Simulation summary

| formula | symmetry | case | functional | remark | result | expt. |
|---|---|---|---|---|---|---|
| Al2NP | P3m1 | +2.4% biaxial strain in the (0001) plane | PET-OMat-S (machine-learned potential) | - | atomic volume 15.8 Å³ per atom | - |
| Sr3TiMoO7 | I4mm | -0.8% uniaxial strain along [100] | PBEsol | - | cell parameter along the c axis 20.57 Å; volumetric mass density 5.553 g/cm³; average distance from each atom to its closest neighbor 2.102 Å; minimum first-shell distance around Mo 1.933 Å; longest Mo–X distance (X = first-shell neighbor) 2.068 Å; average lateral strain 0.162 % | - |
| TiNiAl$_4$ | Amm2 | strained +1.5% in shear between [100] and [001] | r²SCAN+rVV10 | - | near-Fermi-level density of states (DOS, window half-width ≈ 0.2 eV) 0.495 states/eV per atom; ΔE vs. the undeformed cell 1.010 meV atom⁻¹; τ 1.502 GPa | - |
| MnFe$_2$Ni$_9$ | P-3m1 | - | MEAM (force field) | without LO-TO splitting | highest phonon wavenumber at q = 0 (without LO–TO splitting) 309 cm⁻¹ | - |
| Gd4ScRu24 | I-43m | - | PBE+U | - | largest local magnetic moment (spin contribution) 6.900 μB | - |
| AuCuSnBi | P3m1 | biaxial ε$_∥$ = -2%, (11-20) plane | SevenNet-l3i5 (machine-learned potential) | - | atomic volume 22.6 Å³ per atom | - |
| hexagonal SbTaP2I2 | P-6m2, #187 | - | PBE+D3(BJ) | - | atomic volume 26.5 Å³ per atom | - |
| LaPO4 | I41/amd | - | MACE-MPA-0+D3(BJ) (machine-learned potential) | - | E$_f$ -3.27 eV/atom | LaPO4 (P21/c): formation enthalpy -1994 kJ/mol (powder, 298 K, oxide melt solution calorimetry) |
| high-temperature clinoenstatite (magnesium metasilicate) | C2/c | (001)-plane biaxial strain: +1.5%, cell clamped out of plane | HSE06@PBE | - | computed electronic band gap 6.20 eV | unstrained MgSiO3 (enstatite, Pbca): band gap 8.8 eV (300 K, normal-incidence specular reflectance) |
| Al2GaInN4 | #8 | +1% biaxial strain in the (001) plane | PBEsol | - | atomic volume 12.0 Å³ per atom | - |
| K$_4$SbNbO$_6$ | P3 | - | MACE-MPA-0 (machine-learned potential) | - | atomic volume 18.0 Å³ per atom | - |
| layered lithium niobite | - | biaxial ε$_∥$ = +2%, (0001) plane | GW (G₀W₀@PBEsol) | - | computed direct band gap 2.278 eV | - |
| tetrataenite (NiFe) | - | - | PBEsol | - | elastic stiffness c12 49.59 GPa; elastic stiffness c13 163.0 GPa; elastic stiffness c33 334.7 GPa; elastic stiffness c44 142.8 GPa; largest local magnetic moment (spin contribution) 2.563 μB; ν$_H$ 0.285 | NiFe (alloy, Fm-3m): ordered moment 2.6 μB (for Fe, neutron diffuse scattering) |
| indium(II) sulfide | P-6m2 | - | PBE+D3(BJ) | - | B$_0$ 29 GPa | - |
| WSiAs | P4/nmm | at the lattice parameters of TaSiAs | PBE | - | frequency of the lowest Γ-point optical mode (negative values denote imaginary frequencies) 101.6 cm⁻¹ | - |
| Pb5C4Ge | Imm2 | - | PET-MAD-S 1.6 (machine-learned potential) | - | B$_0$ 71 GPa | - |